DFT results

DD-RSH-CAM predicts that a Ru-for-W substitution in tetragonal barium tungstate (substituted fraction x = 1/4) (remark: doubtful) has a calculated maximum gap around the Fermi energy of 5.166 eV.
r2SCAN+rVV10 predicts that a N-for-O substitution (next to 2 Ge) in melilite-type CuBa₂Ge₂O₇ (substituted fraction x = 1/28) has a calculated maximum gap around the Fermi energy of 1.435 eV and a calculated E_gap (HOMO-LUMO) of 0.177 eV.
HSEsol predicts that a S-for-Br substitution in RhTe₆Br₃ (No. 167) (substituted fraction x = 1/12) has a calculated maximum gap around the Fermi energy of 1.321 eV, a total magnetic moment per cell of 1 μ_B and a largest local spin magnetic moment μ_spin of 0.129 μ_B.
DD-RSH-CAM gives an Y-for-La substitution in lanthanum cobaltite (No. 167) (substituted fraction x = 1/8) a calculated maximum gap around the Fermi energy of 4.178 eV and a calculated E_gap (HOMO-LUMO) of 4.178 eV. Experimentally, undoped LaCoO3 (rhombohedral distorted perovskite, R-3c) has a band gap of 0.6 eV.
HISS gives a neutral Br vacancy (next to 1 Br) in Cs2AuBr7 (I4/mmm) (30-atom cell) a calculated maximum gap around the Fermi energy of 1.390 eV, a calculated E_gap (HOMO-LUMO) of 0.077 eV, a total magnetic moment per cell of 1 μ_B and a largest local spin magnetic moment μ_spin of 0.389 μ_B.
DFT-HSE06 gives Bi substituting for Pb (site 2 of 4) in Pb4Sn3S7 (R3m) (6.25% Bi) (remark: doubtful: the cells may differ in a second way, such as a distortion that only some of them made, so their differences needn't come from the stated change) a calculated maximum gap around the Fermi energy of 0.685 eV.
r2SCAN+rVV10 predicts that MoWTa₂O₁₁ (No. 160) has a calculated maximum gap around the Fermi energy of 3.208 eV and a calculated E_gap (HOMO-LUMO) of 3.208 eV.
DFT-HSE06 predicts that Bi substituting for Te (next to 6 Li and 3 Na) in NaLiTe (P-62m) (11.1% Bi) (remark: doubtful: the run may have ended in a false, metastable or unconverged electronic or spin state) has a calculated maximum gap around the Fermi energy of 2.371 eV, a total magnetic moment per cell of 0.250 μ_B and a largest local spin magnetic moment μ_spin of 0.089 μ_B.
DFT (LDA) predicts that BiTl₂YS₄ (No. 10) has a calculated maximum gap around the Fermi energy of 0.665 eV and a calculated E_gap (HOMO-LUMO) of 0.665 eV.
DFT-PBEsol gives an As-for-O substitution in AlBaBO₃F₂ (No. 190) (substituted fraction x = 1/18) a calculated maximum gap around the Fermi energy of 2.840 eV and a calculated E_gap (HOMO-LUMO) of 0.831 eV. When undoped AlBaBO3F2 (P-62c) is measured, the optical gap is 7.52 eV (UV absorption edge).
DFT-HSE06 gives a Cr-for-Bi substitution in trirutile Bi₂MgO₆ (substituted fraction x = 1/8) a calculated maximum gap around the Fermi energy of 1.215 eV, a calculated E_gap (HOMO-LUMO) of 1.215 eV, a total magnetic moment per cell of 1 μ_B and a largest local spin magnetic moment μ_spin of 0.980 μ_B. Measurements on undoped Bi2MgO6 (P42/mnm) find an optical gap of 1.61 eV (diffuse reflectance).
B3LYP predicts that neutral antisite Se on the S sublattice in Sr₃SSe₂ (No. 71) (30-atom host supercell) has a calculated maximum gap around the Fermi energy of 3.615 eV and a calculated E_gap (HOMO-LUMO) of 3.615 eV.
DFT-r2SCAN predicts that Mg3Sc2SiO8 (Cm) has a calculated maximum gap around the Fermi energy of 4.589 eV and a calculated E_gap (HOMO-LUMO) of 4.589 eV.
DD-RSH-CAM gives a Te-for-Se substitution in palladium diselenide (No. 14) (with 6.25% tellurium) a calculated maximum gap around the Fermi energy of 1.071 eV and a calculated E_gap (HOMO-LUMO) of 1.071 eV. In experiments on undoped PdSe2 (layered pentagonal, Pbca), the band gap is 0.5 eV (optical transmission and reflection).
DFT (LDA) gives a Fe-for-Mn substitution in Mn₂RaO₃ (No. 12) (substituted fraction x = 1/12) a calculated maximum gap around the Fermi energy of 0.494 eV and a calculated E_gap (HOMO-LUMO) of 0.000 eV.
HSE06@PBE predicts that Ge₃SiO₈ (No. 5) has a calculated maximum gap around the Fermi energy of 5.818 eV and a calculated E_gap (HOMO-LUMO) of 5.818 eV.